Simulation summary

crystal; symmetry; lab value; functional; remark; result
RbBaSbO4; P2_12_12_1; -; HSE; -; "theoretical min. direct gap 4.62 eV; theoretical band-gap energy (incl. SOC) 4.62 eV"
WMoO6; P2_1/c; -; HSE; -; "theoretical min. direct gap 2.28 eV; theoretical band-gap energy (incl. SOC) 2.28 eV"
LuHfTaN4; P2_1/c; -; r²SCAN; -; theoretical min. direct gap 0.88 eV
calcite-type GaBO3; -; -; HSE; -; "theoretical min. direct gap 6.25 eV; theoretical band-gap energy (incl. SOC) 6.24 eV; density ρ 4.98 g/cc; E_hull (compound itself excluded from the hull) -8 meV atom⁻¹"
SmTaO4; C2/c; optical gap = 3.68 eV (diffuse reflectance); HSE; 4f levels left out; theoretical min. direct gap 5.86 eV
ThGeO4; I41/amd; -; HSE; -; "theoretical min. direct gap 5.99 eV; theoretical band-gap energy (incl. SOC) 5.73 eV"
SnWO4; P213; optical gap = 2.91 eV (β, powder, microcubes); HSE; -; theoretical min. direct gap 4.75 eV
SnGe9; I-4; Ge0.9Sn0.1 (alloy, Fd-3m): smallest direct gap = 0.53 eV (film, 59 nm, 82 K, photovoltage spectroscopy); HSE; -; "theoretical min. direct gap 0.56 eV; theoretical band-gap energy (incl. SOC) 0.44 eV"
BiSbO3; P21/c; -; r²SCANh; -; "theoretical min. direct gap 3.70 eV; theoretical band-gap energy (incl. SOC) 3.27 eV; density ρ 7.46 g/cc; E_hull (compound itself excluded from the hull) 58 meV atom⁻¹"
LiCu2Cd4Ga3Se10; C2; -; HSE; -; "theoretical min. direct gap 1.45 eV; theoretical band-gap energy (incl. SOC) 1.36 eV"
AgMg2AlTe4; I-42m; -; HSE; -; "theoretical min. direct gap 2.68 eV; theoretical band-gap energy (incl. SOC) 2.45 eV"
Tl2WO6; P321; -; HSE; -; "theoretical min. direct gap 2.51 eV; density ρ 9.65 g/cc; E_hull (compound itself excluded from the hull) 43 meV atom⁻¹"
MgTaNbO6; Cm; -; r²SCAN0; -; "theoretical min. direct gap 5.32 eV; density ρ 6.48 g/cc; E_hull (compound itself excluded from the hull) 19 meV atom⁻¹"
FrLuO2; R-3m; -; r²SCAN+rVV10; -; theoretical min. direct gap 2.97 eV
MgSe2; Pnnm; -; r²SCAN; -; theoretical min. direct gap 1.60 eV
HfSi2N4; R-3m; -; HSE; -; "theoretical min. direct gap 3.45 eV; density ρ 6.00 g/cc"
Mn2ZrO6; Pbcn; -; HSE; -; theoretical min. direct gap 3.34 eV
BaCaYCuTeSe3; Cmc2_1; -; HSE; -; "theoretical min. direct gap 2.16 eV; theoretical band-gap energy (incl. SOC) 1.59 eV"
CaSb2O4; P4_2/mbc; -; HSE; -; theoretical min. direct gap 3.61 eV
Sr2LaMoO5N; Cmc2_1; -; HSE; -; "theoretical min. direct gap 4.45 eV; theoretical band-gap energy (incl. SOC) 4.36 eV"
FeTi2TaO8; Pmma; -; r²SCAN+U; -; theoretical min. direct gap 1.33 eV
Li2Mg2Si3Te3Se6; P1; -; HSE; -; "theoretical min. direct gap 2.33 eV; theoretical band-gap energy (incl. SOC) 2.14 eV"
BaSi2O5; Pnma; -; HSE; -; theoretical min. direct gap 6.79 eV
In2O(NH)(OH)Cl; P21; -; HSE06+D3; -; "theoretical min. direct gap 2.77 eV; theoretical band-gap energy (incl. SOC) 2.76 eV; density ρ 5.18 g/cc; E_hull (compound itself excluded from the hull) 165 meV atom⁻¹"
Pb2ZnTeO6; Fm-3m; -; HSE; -; "theoretical min. direct gap 3.28 eV; density ρ 9.11 g/cc"
Li3CuCl4; Pmn2_1; -; HSE; -; theoretical min. direct gap 4.67 eV
LaLuSe3; Pnma; -; HSE; -; "theoretical min. direct gap 2.36 eV; theoretical band-gap energy (incl. SOC) 1.89 eV"
Ba4Ti2O7(O2); P4/nmm; -; HSE; -; theoretical min. direct gap 3.41 eV
Cd2Sn2Sb3P; C2; -; HSE; -; "theoretical min. direct gap 0.35 eV; theoretical band-gap energy (incl. SOC) 0.21 eV"
BaSnF6; R-3; -; HSE; -; theoretical min. direct gap 7.85 eV
Cu2InAlSe3S; P1; -; HSE; -; "theoretical min. direct gap 1.60 eV; theoretical band-gap energy (incl. SOC) 1.55 eV"
RbInO2; I-42d; -; r²SCAN; -; theoretical min. direct gap 2.25 eV